First-principles data

At the DFT-r2SCAN level, orthorhombic VNa3O2S2 (space group Pbca) shows an atomic volume of 18.8 A^3/atom. As measured, it has a volume of 19.02 Å³/atom (diffraction).